{"formula": "CsNa2H2F", "sg": "Immm", "case": "(010) surface, 11.5 Å film", "xc": "MS1", "ionization potential (IP) [eV]": 4.15}
{"formula": "ordered Ba0.25Sr0.75CaSn", "sg": "Pm, No. 6", "xc": "r²SCAN", "CBM effective mass [m_e]": 0.24}
{"formula": "Co6HfZn5", "case": "(010) film, ~12 Å thick ({110} of the parent cubic lattice), outermost Zn replaced by In", "xc": "GGA-PBEsol", "density of states N(E) averaged over approximately EF ± 0.2 eV [states/eV per atom]": 1.177}
{"formula": "TiPdGe", "sg": "P-6m2", "case": "neutral Ge vacancy, 36-atom cell", "xc": "r²SCAN", "density of states N(E) averaged over approximately EF ± 0.4 eV [states/eV per atom]": 0.634}
{"formula": "Cl6K2S", "sg": "Fm-3m, No. 225", "xc": "r²SCAN", "cell length a [angstrom]": 9.724}
{"formula": "CaO3Sn", "sg": "R-3, No. 148", "case": "Cd substitutional on Sn, on 1 of 6 sublattice sites", "xc": "r2SCAN+rVV10", "calculated largest spacing between adjacent energy levels near the Fermi level [eV]": 2.651, "calculated energy of the lowest unoccupied state relative to the highest occupied state [eV]": 0.659, "experiment": "undoped CaO3Sn (R-3): band gap 4.4 eV (powder, optical absorption)"}
{"formula": "Pt5SbSn", "sg": "P4/mmm, No. 123", "case": "neutral Pt vacancy (12-fold site), 28-atom simulation cell, with respect to the elemental phases", "xc": "r²SCAN", "defect formation enthalpy ΔHf [eV]": -0.03}
{"formula": "Nb5Se4(1 0 1) surface", "sg": "I4/m, No. 87", "case": "9.7 Å thick layer", "xc": "MACE-MPA-0 (machine-learned potential)", "specific surface energy [J m-2]": 1.25}
{"formula": "A15 Mo3Pt", "sg": "Pm-3n, No. 223", "case": "Ni substitutional on Mo, on 1 of 24 sublattice sites", "xc": "GGA-PBEsol", "density of states N(E) averaged over approximately EF ± 0.4 eV [states/eV per atom]": 0.945}
{"formula": "Ge6MgNi6(10-11) surface", "sg": "P6/mmm, No. 191", "case": "11.4 Å thick layer", "xc": "r2SCAN+rVV10", "density of states N(E) averaged over approximately EF ± 0.2 eV [states/eV per atom]": 0.458}
{"formula": "Pd2AuTe6", "sg": "P-31m", "case": "neutral H interstitial, 27-atom cell", "xc": "r²SCAN", "remark": "doubtful: the cells may differ in a second way, such as a distortion that only some of them made, so their differences needn't come from the stated change", "density of states N(E) averaged over approximately EF ± 0.4 eV [states/eV per atom]": 0.475}
{"formula": "BFe2", "sg": "I4/mcm, No. 140", "xc": "HSE", "magnetic moment [μB per atom]": 1.64, "experiment": "saturation moment per atom 1.27 μB (extrapolated to 0 K)"}
{"formula": "K3NbO2S2", "sg": "Fmm2, No. 42", "xc": "MS-PBEl", "directional harmonic mean hole mass ⟨1/mh*⟩⁻¹ [m_e]": 2.347}
{"formula": "LaPd2GaGe", "sg": "P4/nmm", "xc": "GGA-PBEsol", "lowest ω_opt(Γ) (< 0 if imaginary) [cm^-1]": 64.65}
{"formula": "Pd5Zr3", "sg": "P4/mmm, No. 123", "xc": "HSE", "calculated E_gap [eV]": 0.00}
{"formula": "As2Ni5Sn", "case": "(001) film, ~11 Å thick, indexed on the ordered crystal's axes", "xc": "MS1", "density of states N(E) averaged over approximately EF ± 0.2 eV [states/eV per atom]": 0.609}
{"formula": "HfZrTi2N4", "sg": "P4/mmm", "case": "neutral Hf vacancy, 32-atom cell, from the pure elements", "xc": "HSE", "remark": "doubtful: it includes the strain energy of another functional's geometry", "defect formation enthalpy ΔHf [eV]": 3.15}
{"formula": "AsB4PSb2", "sg": "I-42m, No. 121", "case": "Si substitutional on Sb, on 1 of 8 sublattice sites", "xc": "r²SCAN", "cell length a [angstrom]": 4.898, "lattice parameter c [angstrom]": 9.939, "average distance from the dopant site to its 4 nearest neighbors [angstrom]": 2.059, "change in average atomic volume [%]": -2.270}
{"formula": "Ti2W(1 1 0) surface", "sg": "I4/mmm, No. 139", "case": "9.0 Å thick layer", "xc": "GGA-PBEsol", "specific surface energy [J m-2]": 2.28}
{"formula": "Hg3Sr", "sg": "P6_3/mmc, No. 194", "xc": "HSE12", "density of states N(E) averaged over approximately EF ± 0.4 eV [states/eV per atom]": 0.419}
{"formula": "Cu2CdSiS4", "sg": "I-42m", "case": "Tl substituting for Cd, 1 in 5", "xc": "HSE", "cell length a [angstrom]": 5.532, "lattice parameter c [angstrom]": 10.28, "average distance from the dopant site to its 4 nearest neighbors [angstrom]": 2.745, "change in average atomic volume [%]": 1.216}
{"formula": "Au6CuIn2", "sg": "P42/mnm", "case": "(110) surface, 12.5 Å film", "xc": "AM05", "density of states N(E) averaged over approximately EF ± 0.2 eV [states/eV per atom]": 0.327}
{"formula": "Cl6CrNaTl2(11-20) surface", "sg": "P-3m1, No. 164", "case": "6.9 Å thick layer", "xc": "HISS", "magnetic moment [μB per atom]": 0.30}
{"formula": "AgCuS4SnZn", "sg": "P2_1, No. 4", "xc": "r²SCAN", "heat of formation [eV atom⁻¹]": -0.50}
{"formula": "Ni2O6SbSc", "sg": "R3, No. 146", "xc": "r²SCAN", "cell length a [angstrom]": 5.163, "lattice parameter c [angstrom]": 14.06, "experiment": "a = 5.168, c = 14.012 Å (trigonal corundum-related Ni3TeO6 type, 295 K, hexagonal setting, X-ray powder diffraction)"}
{"formula": "PbYb(1 0 1) surface", "sg": "P4/mmm, No. 123", "case": "5.5 Å thick layer", "xc": "HSE", "remark": "doubtful", "E_vac − EF [eV]": 3.42}
{"formula": "Ga3AlAs4", "sg": "P3m1", "case": "C substituting for As (site 1 of 4), 1 in 16", "xc": "GGA-PBEsol", "substitution energy [eV]": 2.75}
{"formula": "linzhiite (FeSi2)", "case": "Pt substitutional on Si, on 1 of 16 sublattice sites", "xc": "GGA-PBEsol", "density of states N(E) averaged over approximately EF ± 0.4 eV [states/eV per atom]": 0.386}
{"formula": "AlCu2Ti(10-10) surface", "sg": "P6_3/mmc, No. 194", "case": "7.1 Å thick layer", "xc": "HSE", "remark": "doubtful: it includes the strain energy of another functional's geometry", "specific surface energy [J m-2]": 2.26}
{"formula": "NbSi6Ti2(0 0 1) surface", "sg": "C222, No. 21", "case": "19.7 Å thick layer", "xc": "MACE-MPA-0 (machine-learned potential)", "specific surface energy [J m-2]": 1.79}
{"formula": "Cu3Ni", "sg": "I4/mmm, No. 139", "xc": "HSE", "density of states N(E) averaged over approximately EF ± 0.4 eV [states/eV per atom]": 0.284}
{"formula": "Bi2GeRh3(1 0 0) surface", "sg": "Cmc2_1, No. 36", "case": "5.8 Å thick layer", "xc": "HSE", "remark": "doubtful: it includes the strain energy of another functional's geometry", "specific surface energy [J m-2]": 0.82}